Calculated properties

Q: What does DFT (PBEsol) give for Pd in Fm-3m?
A: The bulk modulus is 204 GPa.
In experiments on it, the bulk modulus is 182 GPa (293 K).

Q: What does DFT-LDA give for InGa3As4 in Amm2 (+1.5% biaxial strain in the (001) plane) (remark: doubtful: the gap is so narrow that the bands may be crossed or inverted)?
A: The computed smallest direct gap is 0.036 eV.
When In0.25Ga0.75As (alloy, F-43m) is measured, the band gap is 1.18 eV (film, strained on GaAs, optical measurement).

Task: estimate the MACE-MPA-0 (machine-learned potential) result for MoSn3Se4Te4 in P3m1, trigonal (remark: doubtful: it includes the strain energy of another functional's geometry).
Answer: formation energy -0.1 eV/atom

Q: What does DFT (PBEsol) give for titanium vanadium oxide (TiVO4) in Pmn21, orthorhombic?
A: The density is 4.146 g/cm³, the mean distance to the nearest neighbour is 1.858 Å, the lattice constant a is 2.885 Å, the lattice constant b is 9.319 Å, the lattice constant c is 4.851 Å and the mean distance from the V site to its 6 nearest neighbours is 1.933 Å.

Task: estimate the DFT (PBE) result for cubic perovskite YAlO3 in Pm-3m.
Answer: volume 10 Å³/atom
Measurements on YAlO3 (P63/mmc) find a volume of 12.34 Å³/atom (diffraction).

Task: estimate the DFT (PBEsol) result for Ru2CoIrSi8 in R3m.
Answer: volume 14 Å³/atom

Task: estimate the DFT (PBE) result for ordered Sn0.25Si0.25Ge0.5 in P3m1, trigonal.
Answer: density of states at the Fermi level 0.070 states/eV per atom

Task: estimate the DFT (PBE) result for iridium platinum nickel silicide (IrPt2NiSi4) in Pm, monoclinic.
Answer: density of states within about 0.2 eV of the Fermi level 0.245 states/eV per atom

Task: estimate the GFN1-xTB (tight binding) result for ordered Sn0.125Ge0.875 in Cm, monoclinic (-2% biaxial strain in the (001) plane).
Answer: density of states within about 0.2 eV of the Fermi level 0.052 states/eV per atom, energy relative to the unstrained cell 7.176 meV/atom and mean in-plane stress, positive in tension -2.191 GPa

Q: What does DFT (PBEsol) give for magnesium zinc telluride (MgZn5Te6) in R3, rhombohedral?
A: The computed smallest direct gap is 1.285 eV.

Q: What does rigid-ion Morse (force field) give for Zr2GeO6 in Immm?
A: The lowest optical phonon at the zone centre (negative if imaginary) is -145.6 cm⁻¹.

Q: What does HSE06 hybrid DFT give for wurtzite AlP in P63mc?
A: The computed band gap is 2.7 eV.
Experimentally, AlP (F-43m) has a band gap of 2.42 eV (298 K).

Q: What does r2SCAN meta-GGA give for Nb2HfCN2 in P3m1, trigonal (+3% biaxial strain in the (0001) plane)?
A: The density of states within about 0.2 eV of the Fermi level is 0.374 states/eV per atom.

Task: estimate the DFT (PBEsol) result for galena (lead sulphide) (+3.6% uniaxial strain along [111]).
Answer: energy relative to the unstrained cell 5.393 meV/atom and uniaxial stress, positive in tension 1.965 GPa

Q: What does AM05 give for Ag3Cu3Bi2 in Pmm2 (on the lattice of Ag3Cu3Sn2)?
A: The density of states within about 0.2 eV of the Fermi level is 0.249 states/eV per atom.

Task: estimate the r2SCAN meta-GGA result for Si (elemental silicon) in Ia-3, cubic.
Answer: energy relative to the diamond structure 188.2 meV/atom